* ordered Sc<sub>0.75</sub>In<sub>0.25</sub>N in No. 65, -2.4% biaxial strain in the (001) plane: PBEsol atomic volume 11.1 A^3/atom
* CaSnSe<sub>2</sub> in No. 166: MACE-MPA-0 (machine-learned potential) heat of formation -1.19 eV/atom
* niobium phosphide (NbP) in No. 109, +3% biaxial strain in the (110) plane, other dimensions held: PBE calculated bandgap 0.00 eV; vs experiment: unstrained NbP (I41md): band gap = 0 eV (a metal, no gap)
* P-gold(I) bromide, +2.4% biaxial strain in the (001) plane: PBE+D3(BJ) lattice constant a 4.306 Å, lattice parameter c 11.96 Å, density ρ 8.294 g/cc, mean nearest-neighbour (NN) spacing 2.472 Å, distance from bromine to the closest atom in its first coordination shell 2.472 Å, first-shell Br bond distance (max.) 2.472 Å; vs experiment: unstrained AuBr (P42/ncm): a = 4.296, c = 12.146 Å (diffraction); unstrained AuBr (phase not stated): density = 7.9 g/cm³
* In<sub>2</sub>GeHfO<sub>7</sub> in No. 8, +3% biaxial strain in the (001) plane: PBEsol atomic volume 14.4 A^3/atom
* La<sub>2</sub>CoTiO<sub>6</sub> in No. 123: PW91+U average DOS within approximately ±0.2 eV of the Fermi level 0.234 states/eV per atom, spin polarisation near the Fermi level -65.70 %, maximum spin magnetic moment on a single atom 2.646 μ_B; vs experiment: La2CoTiO6 (P21/c): ordered moment = 2.88 μB (for Co, 1.5 K, neutron powder diffraction)
* AuZn in No. 194: AM05 atomic volume 18.0 A^3/atom; vs experiment: AuZn (Pm-3m): volume = 15.48 Å³/atom (diffraction)
* SnGa<sub>2</sub>Te<sub>4</sub> in No. 119, at 4 GPa: PBE average DOS within approximately ±0.2 eV of the Fermi level 0.462 states/eV per atom